[r2SCAN] Co3NiSi8 in Pm-3m, +1.5% biaxial strain in the (110) plane: calculated density = 4.979 g/cm3, average nearest-neighbour interatomic distance = 2.307 Å, shortest Co–neighbor distance in the first coordination shell = 2.303 Å, longest Co–X distance (X = first-shell neighbor) = 2.321 Å, out-of-plane strain ε⊥ for the (110) orientation = -1.291 %
[GFN1-xTB (tight binding)] wurtzite aluminium arsenide in P6_3mc, No. 186: atomic volume = 21.7 Å³ per atom [measured: AlAs (F-43m): volume = 22.67 Å³/atom (diffraction)]
[HSE06] GeSi6C in P3m1, No. 156, +1.5% biaxial strain in the (0001) plane, other dimensions held: DOS near EF (about ±0.2 eV) = 0.030 states/eV per atom, elastic strain energy = 6.119 meV atom⁻¹, average in-plane stress (tensile positive) = 3.547 GPa
[PET-MAD-S 1.6 (machine-learned potential)] GaAlP2 in P-4m2, at 4.5 GPa: mean phonon thermal conductivity κph at a temperature of 300 K = 58.52 W m-1 K-1, κ_lat ⊥ c at 300 K = 62.82 W m-1 K-1, c-axis lattice thermal conductivity at 300 K = 49.91 W m-1 K-1, direction-averaged lattice contribution to the thermal conductivity at 300 K with every element isotopically pure = 60.21 W m-1 K-1